Computed values

Sr2CrN3 (P-1, No. 2), at 3 gigapascals by r2SCAN meta-GGA -> longest N bond length in the first coordination shell 1.873 Å, (V − V0)/V0 -2.910 %
AlIn4GaTe3Se3, ultrathin sheet by HSE06@PBE -> calculated band-gap energy 2.18 eV
InAlNAs (Pmm2, No. 25) by DFT (PBEsol) -> electronic DOS in a window of about ±0.2 eV centered on the Fermi energy 0.231 states/eV per atom, average electron speed at the Fermi level 7.295 10⁵ m/s
Cu3Au-type Pd3Sn by DFT (PBE) -> V/N 16.5 Å^3/atom; vs experimental value: volume 15.61 Å³/atom (diffraction)
Zn2La (Fd-3m, No. 227) by DFT (PBE) -> B0 58 GPa
zinc hexafluorostannate (ZnSnF6) (Pm, No. 6) by PBE+D3(BJ) (remark: doubtful) -> harmonic mean of the directional hole effective masses 7.827 m₀
In (I-43d) by optB88-vdW -> electronic DOS in a window of about ±0.2 eV centered on the Fermi energy 0.589 states/eV per atom
InTe (R3m) by HSE06+D4 -> calculated band-gap energy 0.83 eV; vs experimental value: InTe (tetragonal TlSe-type, I4/mcm): band gap 0.4 eV (77 K, scanning tunnelling spectroscopy)
Ag2CuSn (Pm, No. 6), +1.6% [010] uniaxial strain by DFT (PBE) -> lattice parameter along the a axis 5.971 Å, unit-cell parameter b 4.757 Å, c 10.12 Å, density 9.192 g cm⁻³, average nearest-neighbor distance 2.831 Å, shortest bond length from Ag to its first coordination sphere 2.785 Å
face-centered cubic platinum by SCAN -> electronic DOS in a window of about ±0.2 eV centered on the Fermi energy 1.599 states/eV per atom, average electron speed at the Fermi level 4.650 10⁵ m/s
Sc2AlBi3 (P-6m2) by SevenNet-l3i5 (machine-learned potential) -> formation enthalpy -0.30 eV atom⁻¹
α-quartz germanium dioxide (P3_221, No. 154) by DFT (PBEsol) (remark: without LO-TO splitting) -> top zone-centre optical mode 903 cm⁻¹; vs experimental value: highest zone-centre phonon 960 cm⁻¹ (Raman)
YPb2PS6 (Fm-3m, No. 225) by PET-MAD-S 1.6 (machine-learned potential) (remark: without LO-TO splitting) -> top zone-centre optical mode 423 cm⁻¹
SnSi7C8 (P3m1, No. 156) by MACE-MPA-0 (machine-learned potential) -> formation enthalpy -0.08 eV atom⁻¹
SnMgO2, ultrathin sheet by PW91 -> calculated band-gap energy 2.49 eV
BiSbTe3 (Cc) by DFT (PBEsol) (remark: doubtful: it includes the strain energy of another functional's geometry) -> formation enthalpy -0.02 eV atom⁻¹
TiNbO4 (Imm2, No. 44) by SevenNet-l3i5 (machine-learned potential) -> Hill-averaged shear modulus GH 20.98 GPa, isotropic Young's modulus in the Voigt–Reuss–Hill (VRH) scheme 58.92 GPa, νH 0.404, isotropic aggregate VP 6.541 km s⁻¹, transverse elastic wave velocity in the polycrystal 2.621 km s⁻¹, Debye temperature (elastic) 333.9 K
Ga3AlSb2As2 (Pmm2), +2% biaxial strain in the (100) plane by PET-OMat-S (machine-learned potential) -> V/N 27.6 Å^3/atom
SbVTe4, sheet, +1.5% uniaxial strain in its plane, at right angles to a shortest lattice vector by DFT (PBE) -> transverse in-plane strain ε_trans -0.536 %
Ta5CAs4 (R-3m), at 3 GPa by DFT (PBE) -> electronic DOS in a window of about ±0.2 eV centered on the Fermi energy 0.659 states/eV per atom
wurtzite zinc oxide (P6_3mc, No. 186), (11-20)-plane biaxial strain: -1.5% by DFT (PBE) -> E_strained − E_unstrained 3.220 meV/atom, mean biaxial stress (tension positive) -2.599 GPa
SnSi3 (R3m) by SevenNet-0 (machine-learned potential) -> V/N 23.5 Å^3/atom
In5GaN6 (Cm), -0.8% uniaxial strain along [001] by DFT-LDA -> V/N 14.2 Å^3/atom
Zr4SSe6Te (P3m1, No. 156), (0001)-plane biaxial strain: -1% by GFN1-xTB (tight binding) (remark: doubtful: it relaxed to a cell whose proportions differ from the given one's by over 8%) -> E_strained − E_unstrained 1.279 meV/atom, mean biaxial stress (tension positive) -0.900 GPa
CaMg2Bi2 (P-3m1, No. 164), cell parameters taken from CaMg2Sb2 by r2SCAN meta-GGA -> c33 80.59 GPa, c44 31.94 GPa, νH 0.254, isotropic aggregate VP 3.848 km s⁻¹, transverse elastic wave velocity in the polycrystal 2.210 km s⁻¹, Debye temperature (elastic) 239.2 K
SrCdF4 (R-3m), at 8 GPa by DFT (PBE) -> calculated band-gap energy 4.55 eV
NbWTaSi6 (I4mm, No. 107) by PET-OMat-S (machine-learned potential) -> Hill-averaged shear modulus GH 131.2 GPa, isotropic Young's modulus in the Voigt–Reuss–Hill (VRH) scheme 317.8 GPa, c11 278.5 GPa, c12 158.4 GPa, c13 92.79 GPa, c33 407.4 GPa
MgZn2O3 (Imm2), +2.4% uniaxial strain along [001], other dimensions held by DFT (PBEsol) -> wavenumber of the lowest-lying optical phonon at the Brillouin zone centre (negative if imaginary) 119.8 cm⁻¹, one-third of the trace of the high-frequency dielectric tensor 4.218, mean long-wavelength refractive index 2.054
Co2NiCu (Cm, No. 8) by EAM (force field) -> Hill-averaged shear modulus GH 67.38 GPa, isotropic Young's modulus in the Voigt–Reuss–Hill (VRH) scheme 177.9 GPa, νH 0.320, isotropic aggregate VP 5.366 km s⁻¹, transverse elastic wave velocity in the polycrystal 2.759 km s⁻¹, Debye temperature (elastic) 410.4 K
PbSiO3 (Pm-3m), +1.6% biaxial strain in the (111) plane by HSE06@PBE -> calculated band-gap energy 2.19 eV
tetragonal Nb4N3, (001)-plane biaxial strain: +2% by DFT (PBEsol) -> V/N 12.0 Å^3/atom
ScPbSe2I (I-4m2, No. 119) by MACE-MPA-0 (machine-learned potential) -> formation enthalpy -1.01 eV atom⁻¹